Simulation summary

Cd4SeS3 (space group P-43m); Stillinger-Weber (force field); volume 25.5 Å³/atom
CdAgAsO4 (space group Cmcm); DFT (LDA); volume 12.9 Å³/atom
rocksalt lithium hydride; DFT-PBE; volume 8.1 Å³/atom; vs measured: volume 8.45 Å³/atom (diffraction)
Al4P2AsSb (space group Pmm2); PET-MAD-S 1.6+D3(BJ) (machine-learned potential); volume 22.8 Å³/atom